First-principles data

When tetragonal cadmium diphosphide is calculated with DFT (r2SCAN), the bulk modulus B0 is 62 GPa. We ran DFT (r2SCAN) on HgSi3C3 in Pm-3n and found that its atomic volume is 11.9 A^3/atom. When ScAsSe2S in P2_1/m is calculated with r²SCAN+rVV10, the atomic volume is 23.6 A^3/atom. We ran r²SCAN+rVV10 on AgAuAs2Te2 in P21/c and found that its E_form is -0.01 eV/atom. When phosphoric anhydride (P2O5) in P321 (temperature: 300, grain: 20) is calculated with DFT (r2SCAN), the c-axis phonon thermal conductivity κph at room temperature (Boltzmann transport equation, r²SCAN meta-GGA) is 14.28 W m-1 K-1. We ran DFT (r2SCAN) on WTiMgO6 in R3 (remark: without LO-TO splitting) and found that its highest optical phonon frequency at Γ is 935 cm^-1. When Ta2RuO6 in P4_2/mnm is calculated with DFT (r2SCAN), the high-frequency dielectric constant is 8.04, the frequency of the lowest-lying optical mode is 27 cm^-1, the highest Γ-point phonon frequency including LO–TO splitting is 852 cm^-1, the maximum refractive index n over all polarization directions is 3.07 and the largest principal component of the Born dynamical charge on tantalum is 9.91 e. When IrCuO2 in R-3m is calculated with r²SCAN+U, the net spin moment is 0.00 μB per atom. When Ni6CoFe in Fm-3m is calculated with DFT (r2SCAN), the maximum magnetic moment on an individual atom is 3.19 Bohr magnetons, the magnetic polarization J is 1.29 T, the spin polarization ratio at the Fermi energy (absolute value) is 67 % and the E(lowest non-FM order) − E(FM) is 16 meV per magnetic atom. When Nd3WCr2B12 in Cmmm is calculated with DFT (r2SCAN), the density is 7.28 g cm⁻³, the energy relative to competing phases is 5 meV atom⁻¹ and the density of states at the Fermi level is 0.07 per eV per atom. When wolframite-type MgMoO4 in P2/c is calculated with hybrid DFT (HSE06), the theoretical minimum direct band gap is 4.10 eV, the theoretical band gap in the presence of spin-orbit coupling is 4.09 eV, the density is 4.70 g cm⁻³ and the energy relative to competing phases is 40 meV atom⁻¹. When MgMoO4 (C2/m) is measured, the optical gap is 4.97 eV (the energy at which the edge's Urbach tails converge, from 100 to 500 K, by optical absorption, on a single crystal) and the band gap is 4.97 eV (single crystal, optical absorption edge). When Nb4Sc3C3N4 in R-3m (spin-orbit: if heavy) is calculated with r²SCAN with the coupling to phonons, the Sommerfeld constant from r2SCAN with any spin-orbit coupling correction included is 15.74 mJ/(mol K²). When V2Cd2MgO8 in P2_1/c is calculated with DFT (r2SCAN), the atomic volume is 14.0 A^3/atom. When Bi3Ho8O8Te in P4/mmm (pH: 7) is calculated with a Pourbaix diagram (r²SCAN, with tabulated energies of ions and oxides), the ΔG_pbx (pH 7, 1.23 V) is 1.63 eV/atom, the dissolved plus gaseous atom fraction on an O- and H-free basis (pH = 7, E = 1.23 V) is 67 % and the Pilling–Bedworth ratio for the O-containing solids formed at pH 7 and 1.23 V is 0.4. When Ge2Si2BrCl in P-3m1 (temperature: 300, bands: hse06, carriers: electrons, doping: 19) is calculated with phonons at Γ and the response to a field (r²SCAN+rVV10), the static dielectric constant εs (AMSET input) is 8.4 and the ħω_po is 11 meV. We ran r²SCAN+rVV10 on HfSr2Si2O8 in R-3m and found that its density is 5.74 g cm⁻³, its energy relative to competing phases is 230 meV atom⁻¹ and its energy of cohesion is 6.51 eV/atom. When NaLuF4 in P-3 is calculated with DFT (r2SCAN), the shear modulus G is 47 GPa and the Young's modulus (Y) is 119 GPa. When a (2 1 2)-oriented Al2ZnSiN4 surface in P-42m is calculated with DFT (r2SCAN) (remark: may be polar), the γ_surf is 2.97 J m-2. We ran DFT (r2SCAN) on a (1 1 1)-oriented TiAl9Cu5S20 surface in C2/m and found that its γ_surf is 0.55 J m-2. We ran Meep, on r²SCAN on Nb4SnTi4Pb2Ba4O24 in P-42m and found that its wire-grid transmittance T at λ = 248 nm is 41 %. We ran r²SCAN+rVV10 on K2Cd3Te4 in Pnma and found that its bulk modulus B0 is 22 GPa. We ran hybrid DFT (HSE06) on beryllium silicon nitride (BeSiN2) in Pca2_1 and found that its theoretical minimum direct band gap is 5.76 eV. When AlReSi in I4mm is calculated with DFT (r2SCAN), the density is 9.92 g cm⁻³ and the energy relative to competing phases is 15 meV atom⁻¹. We ran DFT (r2SCAN) on Ti2LiN3 in C2/m and found that its E_form is -1.60 eV/atom.